{"compound": "tetragonal ordered Cd0.5Hg0.5I2", "space_group": "No. 115", "method": "PET-MAD-S 1.6+D3(BJ) (machine-learned potential)", "G_H [GPa]": 5.53, "E_VRH [GPa]": 14.63, "stiffness matrix element C11 [GPa]": 28.95, "stiffness matrix element C12 [GPa]": 5.41, "stiffness matrix element C13 [GPa]": 10.89, "stiffness matrix element C33 [GPa]": 14.85}
{"compound": "ZrCoP", "space_group": "P-62m", "method": "SevenNet-l3i5 (machine-learned potential)", "G_H [GPa]": 40.08, "E_VRH [GPa]": 111.8, "stiffness matrix element C11 [GPa]": 207.0, "stiffness matrix element C12 [GPa]": 158.6, "stiffness matrix element C13 [GPa]": 146.4, "stiffness matrix element C33 [GPa]": 287.0}
{"compound": "rhombohedral Hf2Zr2N3", "space_group": "No. 160", "method": "PET-OMAD-S (machine-learned potential)", "G_H [GPa]": 96.22, "E_VRH [GPa]": 248.1, "stiffness matrix element C11 [GPa]": 354.3, "stiffness matrix element C12 [GPa]": 119.5, "stiffness matrix element C13 [GPa]": 116.2, "stiffness matrix element C33 [GPa]": 351.7}
{"compound": "InGaNSb", "space_group": "R3m", "method": "PET-OMat-S (machine-learned potential)", "G_H [GPa]": 21.12, "E_VRH [GPa]": 56.68, "stiffness matrix element C11 [GPa]": 89.08, "stiffness matrix element C12 [GPa]": 49.56, "stiffness matrix element C13 [GPa]": 37.45, "stiffness matrix element C33 [GPa]": 110.5}
{"compound": "monoclinic Zn4SiS6", "space_group": "No. 9", "method": "SevenNet-l3i5 (machine-learned potential)", "G_H [GPa]": 26.37, "E_VRH [GPa]": 66.39, "ν_VRH": 0.259, "polycrystalline longitudinal sound velocity [km s⁻¹]": 4.752, "transverse sound velocity v_t of the polycrystalline aggregate [km s⁻¹]": 2.711, "Debye temperature derived from elastic moduli [K]": 328.9}
{"compound": "tetragonal WNiSi2", "space_group": "No. 123", "method": "MACE-MPA-0 (machine-learned potential)", "G_H [GPa]": 60.52, "E_VRH [GPa]": 168.1, "stiffness matrix element C11 [GPa]": 320.5, "stiffness matrix element C12 [GPa]": 225.8, "stiffness matrix element C13 [GPa]": 210.6, "stiffness matrix element C33 [GPa]": 331.7}
{"compound": "cubic PrB6", "space_group": "No. 221", "method": "MACE-MPA-0 (machine-learned potential)", "G_H [GPa]": 88.99, "E_VRH [GPa]": 232.2, "stiffness matrix element C11 [GPa]": 402.3, "stiffness matrix element C12 [GPa]": 95.76, "stiffness matrix element C44 [GPa]": 60.83, "ν_VRH": 0.304, "observed": "C11 471 GPa (single crystal, 200 K, ultrasonic), C44 67 GPa (single crystal, 200 K, ultrasonic)"}
{"compound": "rock salt InP", "space_group": "No. 225", "method": "PET-OMAD-S (machine-learned potential)", "G_H [GPa]": 37.85, "E_VRH [GPa]": 98.11, "stiffness matrix element C11 [GPa]": 171.4, "stiffness matrix element C12 [GPa]": 34.64, "stiffness matrix element C44 [GPa]": 24.91, "ν_VRH": 0.296, "observed": "InP (F-43m): shear modulus 34 GPa, Young's modulus 89 GPa, Poisson's ratio 0.292 (isotropic average of measured elastic constants)"}
{"compound": "FeCoNi", "space_group": "I4mm", "method": "EAM (force field)", "G_H [GPa]": 43.27, "E_VRH [GPa]": 118.6, "stiffness matrix element C11 [GPa]": 157.6, "stiffness matrix element C12 [GPa]": 145.2, "stiffness matrix element C13 [GPa]": 152.0, "stiffness matrix element C33 [GPa]": 171.7, "observed": "FeCoNi (Fm-3m): shear modulus 60 GPa (polycrystal); FeCoNi (fcc, Fm-3m): Young's modulus 162.3 GPa (tensile test)"}
{"compound": "hexagonal BN", "space_group": "No. 187", "method": "GFN1-xTB (tight binding)", "G_H [GPa]": 78.63, "E_VRH [GPa]": 195.1, "stiffness matrix element C11 [GPa]": 837.4, "stiffness matrix element C12 [GPa]": 238.8, "stiffness matrix element C13 [GPa]": 0.90, "observed": "BN (cubic, F-43m): shear modulus 405 GPa (polycrystal, 298 K, binderless sintered, grain size 2-12 um); BN (α, P63/mmc): Young's modulus 33.73 GPa (ceramic, 298 K, hot-pressed, perpendicular to pressing direction)"}
{"compound": "CdI2-type HfS2", "method": "PET-OMat-S+D3(BJ) (machine-learned potential)", "G_H [GPa]": 29.24, "E_VRH [GPa]": 71.28, "stiffness matrix element C11 [GPa]": 138.9, "stiffness matrix element C12 [GPa]": 29.70, "stiffness matrix element C13 [GPa]": 10.23, "stiffness matrix element C33 [GPa]": 51.52}
{"compound": "Zn5S2SeTe2", "space_group": "I-4m2", "method": "PET-OMAD-S (machine-learned potential)", "G_H [GPa]": 28.00, "E_VRH [GPa]": 72.86, "stiffness matrix element C11 [GPa]": 106.6, "stiffness matrix element C12 [GPa]": 29.13, "stiffness matrix element C13 [GPa]": 48.76, "stiffness matrix element C33 [GPa]": 82.42}